Calculated properties

| Compound | Space group | System | Theory | Remark | Result | observed |
|---|---|---|---|---|---|---|
| TaCo2Al | P4/mmm | - | PBEsol | - | bulk modulus 217 GPa | - |
| Ca2OTe | P4/nmm | - | evGW@r2SCAN | - | calculated band gap 3.81 eV | - |
| Mg3Zn2O5 | I4/mmm | shear strain of +1.8% between the [001] and [100] directions | MS2 | - | calculated band gap 2.29 eV | - |
| TiPdPtAu | I-4m2 | - | LDA | - | density of states within about 0.2 eV of the Fermi level 0.408 states/eV per atom; mean Fermi velocity 4.638 10⁵ m/s | - |
| Cd2Ge2AsP3 | C2 | +2% uniaxial strain along [100] | r2SCAN | - | lowest optical phonon at the zone centre (negative if imaginary) 59.90 cm⁻¹ | - |
| Pd5Sn7 | I4mm | - | optB88-vdW | - | density of states within about 0.4 eV of the Fermi level 0.398 states/eV per atom | - |
| Gd2MnNi2 | Immm | - | r2SCAN | - | lowest optical phonon at the zone centre (negative if imaginary) 91.31 cm⁻¹ | - |
| chalcopyrite AgInS2 | I-42d | +2% uniaxial strain along [100] | SevenNet-0 (machine-learned potential) | - | volume 25.4 Å³ per atom | unstrained AgInS2 (I-42d): volume = 24.16 Å³/atom (diffraction) |
| IBr3 | P-1 | at 2 GPa | PET-OMAD-S+D3(BJ) (machine-learned potential) | without LO-TO splitting | top optical phonon 227 cm⁻¹ | - |
| WC-type niobium nitride | - | (10-10)-plane biaxial strain: -1% | r2SCAN | - | volume 10.7 Å³ per atom | unstrained NbN (P-6m2): volume = 10.44 Å³/atom (diffraction) |
| KAlO2 (potassium aluminate) | P-3m1 | - | LDA | - | calculated band gap 4.34 eV | - |
| La2Ir2Au | Immm | - | PBEsol | - | volume 21.8 Å³ per atom | - |
| LaAsO3 | R3m | - | DD-RSH-CAM+SOC | - | calculated smallest direct gap 6.999 eV | - |
| Hg4SiGe3 | R3m | - | AM05+SOC | doubtful: it includes the strain energy of another functional's geometry | energy of formation 0.24 eV per atom | - |
| wurtzite magnesium telluride | - | (0001)-plane biaxial strain: +3% | LDA | - | volume 33.9 Å³ per atom | unstrained MgTe (P63mc): volume = 32.42 Å³/atom (diffraction) |
| Al3As2Sb | Imm2 | (010)-plane biaxial strain: +1.5% | M08-HX | - | calculated band gap 3.66 eV | - |